DFT results

compound	symmetry	case	theory	remark	result	experiment
NbMoS2Se2	Pm	-	GFN1-xTB (tight binding)	-	average volume per atom 17.6 Å^3/atom	-
ordered Zr$_{0.2}$Ti$_{0.8}$N	R$\bar{3}$m	+2% uniaxial strain along [0001]	GGA-PBEsol	-	average DOS within approximately ±0.2 eV of the Fermi level 0.412 states/eV per atom; strain energy 4.594 meV atom⁻¹; stress along the uniaxial loading direction (positive for tension) 7.705 GPa	-
CoB	Cmcm	-	rev-vdW-DF2	without LO-TO splitting	top zone-centre optical mode 674 cm-1	-
Co$_{2}$Pd$_{4}$Si$_{3}$	Amm2	no spin	PW91	-	average DOS within approximately ±0.2 eV of the Fermi level 0.652 states/eV per atom	-
HgBe3S4	P3m1	-	PBE+D3(BJ)	-	electron band mass 0.35 m_0	-
Pd3Cd7	Im-3m	-	PET-OMat-S (machine-learned potential)	-	lowest zone-centre optic mode frequency (negative when imaginary) -28.97 cm-1	-
Mn3Fe2Ni5	P4/mmm	+0.75% biaxial strain in the (001) plane	PET-OMat-S (machine-learned potential)	-	strain energy 0.908 meV atom⁻¹; ⟨σ$_{∥}$⟩ (tension positive) 1.646 GPa	-
InBPSb	Pmm2	-	SevenNet-l3i5 (machine-learned potential)	-	average volume per atom 20.9 Å^3/atom	-
Si$_{2}$C$_{3}$	I$\bar{4}$m2	-	r²SCAN	-	electron band mass 0.36 m_0	-
ordered Hg$_{0.2}$Cd$_{0.4}$Zn$_{0.4}$S	R3m	+2% biaxial strain in the (0001) plane	Stillinger-Weber (force field)	-	average volume per atom 23.3 Å^3/atom	-
WTe$_{2}$	-	isolated sheet	GGA-PBE	doubtful: differences from other cells or methods may come from unequal k-meshes, smearings or other settings	average in-plane Young's modulus Y$_{2D}$ 82.97 N/m	-
chalcopyrite MgSiN$_{2}$	-	-1% uniaxial strain along [001]	HSE06@PBE	-	calculated smallest valence-to-conduction band gap at the same k-point 4.974 eV	MgSiN2 (Pna21): smallest direct gap = 6.35 eV (film, optical transmittance)
Ca3BAsO3	P63/mmc	-	HSE06@PBE	-	calculated band gap 2.92 eV	-
GeSi2N4	I-42d	-	PBE0@PBE	-	calculated smallest valence-to-conduction band gap at the same k-point 5.469 eV	-
GaB$_{2}$N$_{3}$	R32	-	rVV10	-	calculated smallest valence-to-conduction band gap at the same k-point 0.419 eV	-
MgSrS$_{2}$	P4/mmm	-	MACE-MPA-0 (machine-learned potential)	without LO-TO splitting	top zone-centre optical mode 278 cm-1	-